{"compound": "ordered Sb2S0.5SeTe1.5", "space_group": "Cm", "system": "free-standing 2D crystal, N = 2 layers", "method": "PBE+D3(BJ)", "average nearest-neighbor distance ⟨d_NN⟩ [Å]": 2.893, "z_max − z_min of the atomic positions [Å]": 16.71, "average interlayer spacing [Å]": 9.672}
{"compound": "Hf2Zr2WC5", "space_group": "R-3m", "method": "r2SCAN", "density of electronic states g(E) within roughly 0.4 eV on either side of the Fermi level [states/eV per atom]": 0.202}
{"compound": "ScAl3C3", "space_group": "P63/mmc", "system": "Sn at the Al position (4-fold site), substituted fraction x = 1/18", "method": "LAK", "remark": "doubtful: it includes the strain energy of another functional's geometry", "ΔE_sub [eV]": 3.0}
{"compound": "HfFe2", "space_group": "Fd-3m", "system": "vanadium at the Hf position, substituted fraction x = 1/8", "method": "PBEsol", "remark": "doubtful", "ΔE_sub [eV]": 1.1}
{"compound": "ordered Mg0.5Zn0.5Se (11-20)", "space_group": "P3m1", "system": "6.1 Å thick film", "method": "HSE06", "electron affinity [eV]": 3.1}
{"compound": "HfZrO4", "space_group": "C2/m", "system": "sheet, 2 layers", "method": "PBE+D3(BJ)", "IP [eV]": 7.8}
{"compound": "RhPd2 (0001)", "space_group": "P-3m1", "system": "6.7 Å thick film", "method": "PBEsol", "surface energy γ [J/m²]": 1.7}
{"compound": "ordered Ge0.25Si0.75O2", "space_group": "Cmmm", "system": "B at the Si position (site 2 of 2), substituted fraction x = 1/6", "method": "PET-OMat-S (machine-learned potential)", "ΔE_sub [eV]": 5.4}
{"compound": "MnNiP", "space_group": "Pnma", "method": "PBE", "total magnetic moment per atom [Bohr magnetons per atom]": 0.7}
{"compound": "Ba2FeNbO6 (barium iron niobate)", "space_group": "P4/mmm", "method": "HSE06", "remark": "not the ground state", "largest on-site spin moment [Bohr magnetons]": 4.232}
{"compound": "perovskite strontium stannate", "space_group": "Pnma", "experiment": "optical gap = 3.88 eV (298 K, direct allowed, undoped sample, UV-visible absorption)", "method": "HSE06@PBE", "calculated band gap [eV]": 3.0}
{"compound": "WMo2Si6 (001)", "space_group": "C222", "system": "19.7 Å thick film", "method": "SCAN", "calculated band gap [eV]": 0.0}
{"compound": "HfSe2 (hafnium diselenide)", "space_group": "P63/mmc", "system": "free-standing 2D crystal, N = 4 layers", "method": "PBE", "electron affinity [eV]": 5.6}
{"compound": "ordered Hg0.125Zn0.875S", "space_group": "Pm", "method": "Stillinger-Weber (force field)", "VRH shear modulus G [GPa]": 24.77, "Hill Young's modulus E_H [GPa]": 67.51}
{"compound": "Sc2Te3 (scandium(III) telluride)", "space_group": "R-3m", "system": "free-standing 2D crystal, N = 3 layers", "method": "HSE06", "calculated smallest valence-to-conduction band gap at the same k-point [eV]": 1.828}
{"compound": "Rb2SnI6", "space_group": "Fm-3m", "experiment": "volume = 43.36 Å³/atom (diffraction)", "method": "MACE-MPA-0 (machine-learned potential)", "cell volume per atom [Å³/atom]": 46}
{"compound": "CoNi (110)", "space_group": "P4/mmm", "system": "6.9 Å thick film", "method": "LDA", "density of electronic states g(E) within roughly 0.2 eV on either side of the Fermi level [states/eV per atom]": 1.453, "spin polarisation near the Fermi level [%]": -72.42, "largest on-site spin moment [Bohr magnetons]": 1.763}
{"compound": "Ti3O5", "space_group": "Cmcm", "system": "(001) surface, 14.6 Å film", "method": "LDA", "workfunction [eV]": 3.5}
{"compound": "monoclinic hafnia (010)", "space_group": "P21/c", "system": "10.4 Å thick film", "method": "PBEsol", "remark": "doubtful: it includes the strain energy of another functional's geometry", "surface energy γ [J/m²]": 2.9}
{"compound": "CaPd2As2 (100)", "space_group": "I4/mmm", "system": "6.4 Å thick film", "method": "r²SCAN+rVV10", "remark": "doubtful: it includes the strain energy of another functional's geometry", "surface energy γ [J/m²]": 1.1}
{"compound": "alpha-mercuric iodide", "system": "free-standing 2D crystal, N = 3 layers", "method": "PBE+D3(BJ)", "cleavage energy [J/m²]": 0.2}
{"compound": "ScCdGaC2", "space_group": "P-4m2", "method": "PBEsol", "cell volume per atom [Å³/atom]": 15}
{"compound": "corundum-type indium(III) oxide", "space_group": "R-3c", "experiment": "a = 5.487, c = 14.51 Å (α, corundum), density = 7.31 g/cm³ (rhombohedral)", "method": "LDA", "a [Å]": 5.472, "cell length c [Å]": 14.39, "volumetric mass density [g cm⁻³]": 7.410, "average nearest-neighbor distance ⟨d_NN⟩ [Å]": 2.114, "mean nearest-neighbour (NN) distance of indium for a coordination number of 6 [Å]": 2.177}
{"compound": "Ag", "system": "(10-10) film, about 10 Å thick, with Cu for the outermost Ag", "method": "PBEsol", "average nearest-neighbor distance ⟨d_NN⟩ [Å]": 2.692, "z_max − z_min of the atomic positions [Å]": 7.476, "nearest-neighbor distance between a substituted site and the rest of the film [Å]": 2.577}
{"compound": "CuBiOTe", "space_group": "P4/nmm", "method": "PBE", "density of electronic states g(E) within roughly 0.4 eV on either side of the Fermi level [states/eV per atom]": 0.139}
{"compound": "TiGeSi (001)", "space_group": "C2/c", "system": "10.8 Å thick film", "method": "r2SCAN", "workfunction [eV]": 3.9}
{"compound": "TiWNi4 (100)", "space_group": "C2/m", "system": "3.9 Å thick film", "method": "PET-OMat-S (machine-learned potential)", "surface energy γ [J/m²]": 2.5}
{"compound": "ordered Ge0.875Si0.125", "space_group": "P3m1", "method": "B3LYP", "calculated widest DOS gap near the Fermi level E_F [eV]": 1.204, "calculated HOMO-LUMO energy gap ΔE_HL [eV]": 1.204}
{"compound": "HfNbC2 (110)", "space_group": "P4/mmm", "system": "9.1 Å thick film", "method": "PBEsol", "remark": "doubtful", "workfunction [eV]": 3.6}
{"compound": "Ti2CoPtSi2 (010)", "space_group": "P21/m", "system": "5.6 Å thick film", "method": "MACE-MPA-0 (machine-learned potential)", "surface energy γ [J/m²]": 2.4}
{"compound": "ScSbSeTe2", "system": "neutral Te-on-Sb antisite defect in a sheet, 35-atom simulation cell", "method": "HSEsol", "remark": "doubtful", "electron affinity [eV]": 4.8}
{"compound": "Ge2BiSbTe5", "space_group": "Cm", "method": "MACE-MPA-0 (machine-learned potential)", "lowest zone-center optical phonon frequency (negative if imaginary) [1/cm]": -73.64}